Simulation summary

[GGA-PBE] intermetallic Ag2CuAl2 [No. 71], under biaxial strain of +1% in the (001) plane: cell parameter a = 3.011 Å, b-axis lattice constant = 3.963 Å, c = 13.50 Å, ρ = 6.870 g/cm3, mean nearest-neighbor separation = 2.661 Å, minimum first-shell distance around Al = 2.602 Å
[PET-OMat-S (machine-learned potential)] lanthanum scandate (LaScO3) [No. 156]: volume per atom = 14.2 Å³/atom [experimental value: LaScO3 (Pnma): volume = 13.31 Å³/atom (diffraction)]
[r²SCAN] CSi4 [No. 8], under biaxial strain of +1% in the (0001) plane: electronic DOS in a window of about ±0.2 eV centered on the Fermi energy = 0.079 states/eV per atom
[GGA-PBEsol] intermetallic AgCoAl [No. 107], ε_biax = +4.5% in the (001) plane, all other strains zero (remark: without LO-TO splitting): highest phonon wavenumber at q = 0 (without LO–TO splitting) = 280 cm-1
[GGA-PBE] ordered ZnS0.5Se0.5 [No. 115], under biaxial strain of +1.6% in the (110) plane: cell parameter a = 3.944 Å, c = 5.671 Å, ρ = 4.555 g/cm3, mean nearest-neighbor separation = 2.408 Å, minimum first-shell distance around Zn = 2.387 Å, longest Zn bond length in the first coordination shell = 2.471 Å
[GGA-PBE] rubidium iron sulfide RbFe2S3 [No. 63]: volume per atom = 22.9 Å³/atom [experimental value: volume = 23.52 Å³/atom (diffraction)]
[GGA-PBEsol] ordered In0.5Al0.5N [No. 156], ε_biax = +1% in the (0001) plane, all other strains zero: mean nearest-neighbor separation = 1.964 Å, minimum first-shell distance around Al = 1.874 Å, longest Al bond length in the first coordination shell = 2.003 Å
[r²SCAN] hcp lithium: volume per atom = 21.1 Å³/atom [experimental value: volume = 21.34 Å³/atom (78 K, diffraction)]
[r²SCAN] H2MnO2, sheet, isotropic in-plane strain of +2%: electron affinity = 1.27 eV
[PBE+D3(BJ)] MgO [Fm-3m], -0.8% uniaxial strain along [111]: energy relative to the unstrained structure = 0.631 meV atom⁻¹, σ (uniaxial, tension positive) = -2.753 GPa
[DFT-LDA] Mo9PtNiCu [P4mm]: electronic DOS in a window of about ±0.4 eV centered on the Fermi energy = 0.765 states/eV per atom
[GGA-PBE] As7Ga7InP [No. 8], under biaxial strain of +3% in the (001) plane: longest P bond length in the first coordination shell = 2.503 Å, out-of-plane strain normal to (001) = -1.757 %
[DFT-LDA] ordered HfS0.5Se1.5 [No. 164] (remark: doubtful: it includes the strain energy of another functional's geometry): formation energy from the elements = -1.41 eV atom⁻¹
[DFT-LDA] BrCuMgP [No. 160]: calculated E_g = 0.00 eV
[optB88-vdW] CdI2-type hafnium diselenide: bulk modulus K = 35 GPa
[rev-vdW-DF2] CSi7 [No. 156], -1.6% [11-20] uniaxial strain: N(E_F) = 0.070 states/eV per atom
[HSEsol] scandium chloride (ScCl3) [No. 148]: calculated E_g^dir = 5.231 eV
[GGA-PBEsol] monoclinic sodium hydroxide, under biaxial strain of -1% in the (001) plane: longest H bond length in the first coordination shell = 0.977 Å, out-of-plane strain normal to (001) = 0.476 %
[HSE] Sc3In2N5 [C2/m]: calculated E_g^dir = 2.873 eV
[SCAN] MoO9Te2 [No. 65] (remark: doubtful): orientationally averaged effective hole mass (harmonic average) = 1.568 m_0
[DFT-LDA] B5GaN3P3 [No. 187], at a pressure of 2 GPa: orientationally averaged effective hole mass (harmonic average) = 0.186 m_0
[PBE+U] gallium vanadium selenide GaVSe4 [No. 65]: electronic DOS in a window of about ±0.2 eV centered on the Fermi energy = 0.529 states/eV per atom, spin polarization near E_F = 13.74 %, largest local spin magnetic moment μ_spin = 1.686 Bohr magnetons
[GGA-PBE] lutetium cobalt boride LuCoB4 [No. 55]: largest local spin magnetic moment μ_spin = 0.000 Bohr magnetons
[LAK] neodymium orthoferrite (NdFeO3) [No. 221] (remark: not the ground state): electronic DOS in a window of about ±0.2 eV centered on the Fermi energy = 1.345 states/eV per atom, spin polarization near E_F = 78.39 %, largest local spin magnetic moment μ_spin = 3.672 Bohr magnetons [experimental value: NdFeO3 (Pnma): ordered moment = 4.57 μB (for Fe, 43 K)]